DFT results

CaBi3 (Pm-3m, #221), on the lattice of BaBi3 by PW91 (remark: doubtful) => density of states within about 0.2 eV of the Fermi level 0.501 states/eV per atom, mean Fermi velocity 8.940 10⁵ m/s
alpha-Si3N4, -2.4% biaxial strain in the (0001) plane by GFN1-xTB (tight binding) => energy relative to the unstrained cell 14.58 meV/atom, mean in-plane stress, positive in tension -8.585 GPa
LaCoCuSi2 (I-4m2, #119) by DFT-PBEsol => lattice constant a 4.076 Å, lattice constant c 9.710 Å, density 6.537 g/cm³, mean distance to the nearest neighbour 2.507 Å
NiSi2 (P-3m1, #164) by DFT-PBEsol => density of states within about 0.2 eV of the Fermi level 0.288 states/eV per atom, mean Fermi velocity 9.797 10⁵ m/s
Pb2RuNbO6 (P4/mmm), at 1.5 GPa by DFT-PBEsol => magnetic moment 0.04 μB per atom
YAlO3 (R-3c, #167) by MACE-MPA-0 (machine-learned potential) => volume 10.4 Å³ per atom; vs experiment: YAlO3 (P63/mmc): volume 12.34 Å³/atom (diffraction)
gamma-Ge3N4, +1% biaxial strain in the (111) plane by PBE+D3(BJ) => calculated band gap 2.03 eV
Sn4S5Se3 (R3m), -0.8% biaxial strain in the (0001) plane by DFT (LDA) => lattice constant a 7.299 Å, lattice constant c 18.26 Å, density 5.157 g/cm³, mean distance to the nearest neighbour 2.588 Å, shortest distance from S to its first shell of neighbours 2.550 Å, longest distance from S to its first shell of neighbours 2.570 Å
ZrWMo2N4 (P2/m, #10), -2% biaxial strain in the (010) plane by DFT-PBEsol => longest distance from N to its first shell of neighbours 2.229 Å, strain normal to the (010) plane 1.829 %
Ge4SSe3 (Pm, #6) by GLLB-SC => calculated smallest direct gap 1.636 eV
CuGaW2O8 (C2/c, #15), +2% biaxial strain in the (100) plane, other dimensions held by DFT-PBEsol => hole mass (harmonic mean over directions) 2.276 m_e, energy relative to the unstrained cell 9.415 meV/atom, mean in-plane stress, positive in tension 7.197 GPa
Ba2ZrSnO6 (P4/mmm) by DFT-r2SCAN (remark: doubtful) => hole mass (harmonic mean over directions) 1.121 m_e